DFT results

Formula  Space group  Method  V/N [A^3/atom]  measured
Al1 B1 In1 Sb3  No. 44  r2SCAN  27.2  -
Li2 S4 Ta1 V1  No. 38  MACE-MPA-0 (machine-learned potential)  15.7  -
Ba3CaAg4Se2Te2F4  I4mm  SevenNet-l3i5 (machine-learned potential)  23.7  -
MgHgO2  C2/c  r2SCAN  13.0  -
Au4Cu2ZrPbTe8  Amm2  r2SCAN  30.8  -
wurtzite LiBr  No. 186  PBEsol  24.5  LiBr (Fm-3m): volume = 20.81 Å³/atom (diffraction)
Ag3 Pt2  No. 84  r2SCAN  16.4  -
O6 Sr1 Ta2  No. 12  MACE-MPA-0 (machine-learned potential)  15.1  O6 Sr1 Ta2 (Pnma): volume = 13.12 Å³/atom (diffraction)
Se1 Te4 Zn5  No. 82  PBEsol  26.7  -
P1 Sb1  No. 160  rVV10  25.2  -
UB2C  Pmma  PET-MAD-S 1.6 (machine-learned potential)  10.8  -
Ag1 Fr3 K2 P1 Sb1  No. 160  r2SCAN  40.0  -
Ca1 Cl1 Cs1 F1 H1  No. 47  PBEsol  23.4  -
Mg5BeNiO8  Immm  PBEsol  9.2  -
Hf2 Pb1 Pt1  No. 123  HSE06  20.0  -
Mg1 Sc3 Sn1 Zr3  No. 6  PBEsol  21.9  -
Au1 Cu7 Pt1  No. 44  EAM (force field)  12.5  -
Ga1 Mo1 O4  No. 109  r2SCAN  10.6  -
Ga1 Si3 Ti2  No. 38  r2SCAN  14.6  -
Br4 In1 K3  No. 139  HSEsol  35.1  -
Bi10 La6 Nb1 Ti1  No. 162  PET-OMat-S (machine-learned potential)  30.2  -
Cd1 O3 Sr2  No. 164  r2SCAN  15.6  -
Cu1 Ni1 Ti4  No. 123  PBEsol  14.5  -
tetragonal perovskite SrSnO3  -  HSE06  13.2  SrSnO3 (Pnma): volume = 13.13 Å³/atom (diffraction)
Ir1 Rh3 Sc6 Sn2  No. 107  PBEsol  18.2  -
Bi5 S3 Sb1 Te6  No. 8  r²SCAN+D3(BJ)+SOC  31.8  -
Br3 Cs2 Cu1 Fr2  No. 65  r2SCAN  50.6  -
Ca3 Sn1  No. 194  r²SCAN+D3(BJ)  30.4  -
Nb2MoTe6  C2/m  rev-vdW-DF2  26.5  -
Ag2CrGaF8  Cmmm  HSE06  14.7  -
P1 Pd4 Si1  No. 141  PBEsol  15.1  -
YZrTiNi9  R3m  PBEsol  12.8  -